Computed values

With GFN1-xTB (tight binding), we obtain for C$_2$Si$_3$ [#44] (at a pressure of 20 GPa) an atomic volume of 11.3 Å3/atom.

Calculations on MoO$_6$Te [#123] (at a pressure of 4.5 GPa) with PET-OMAD-S (machine-learned potential) yield an atomic volume of 13.8 Å3/atom.

Calculations on Ag$_5$InSbSn [#25] ((001) in-plane biaxial strain of +3%) with PW91 yield an atomic volume of 21.4 Å3/atom.

Calculations on InSb [#59] ((100) in-plane biaxial strain of -0.5%) with MACE-MPA-0 (machine-learned potential) yield an atomic volume of 28.2 Å3/atom. Experimentally, unstrained InSb (F-43m) has a volume of 33.85 Å³/atom (diffraction).

With LDA, we obtain for GeO$_6$Si$_2$ [#21] an atomic volume of 14.5 Å3/atom.

Calculations on FeMg$_3$S$_8$ [#148] with MACE-MPA-0 (machine-learned potential) yield an atomic volume of 17.7 Å3/atom.

With GGA-PBE, we obtain for SrPbZr2O6 [Pmm2] an atomic volume of 14.8 Å3/atom.

With LDA, we obtain for Na2SeO4 [Fddd] an atomic volume of 13.2 Å3/atom. When it is measured, the volume is 13.94 Å³/atom (diffraction).

Calculations on Ca$_2$CdSb [#38] with LAK yield an atomic volume of 31.2 Å3/atom.

With SevenNet-l3i5 (machine-learned potential), we obtain for AuGa$_3$ [#223] (at a pressure of 2.5 GPa) an atomic volume of 18.1 Å3/atom.

With GFN1-xTB (tight binding), we obtain for C$_2$GeSi$_3$ [#156] (at a pressure of 1 GPa) an atomic volume of 15.0 Å3/atom.

Calculations on Ba$_2$O$_6$TiZr [#123] with RPBE yield an atomic volume of 14.4 Å3/atom.

Calculations on FeNiPdPt [#25] ((001) in-plane biaxial strain of +1.2%) with MACE-MPA-0 (machine-learned potential) yield an atomic volume of 13.9 Å3/atom.

With LAK, we obtain for FHSr [#216] ((001) in-plane biaxial strain of +0.75%) an atomic volume of 16.7 Å3/atom.

With GGA-PBE, we obtain for DyFeSn2 [Cmcm] an atomic volume of 22.1 Å3/atom.

Calculations on AlInN$_2$ [#26] ((001) in-plane biaxial strain of +2.4%) with GGA-PBE yield an atomic volume of 13.5 Å3/atom.